Computed values

Re2C [P6_3/mmc] by r2SCAN meta-GGA → K0 425 GPa [observed: bulk modulus 405 GPa (powder XRD under compression)]
La2Ni2Sn [P4/mbm] by r2SCAN meta-GGA → K0 71 GPa
Ti2WPd [P4/mmm] by r2SCAN meta-GGA → K0 183 GPa
Mg12RuZn6 [R-3] by r2SCAN meta-GGA → K0 53 GPa
ZrSn2 [P6_222] by r2SCAN meta-GGA → K0 97 GPa
Cs2LiBiBr6 [Fm-3m] by r2SCAN+rVV10 → K0 22 GPa
TiTa2Ge6 [C222] by r2SCAN meta-GGA → K0 152 GPa
MgZrPdCu [F-43m] by r2SCAN meta-GGA → K0 120 GPa
ScNiRhAl [F-43m] by r2SCAN meta-GGA → K0 159 GPa
CaMg2Ga4 [C2/c] by r2SCAN meta-GGA → K0 53 GPa
Th2AlH4 [I4/mcm] by r2SCAN meta-GGA → K0 101 GPa
K2Te [Fm-3m] by r2SCAN+rVV10 → K0 15 GPa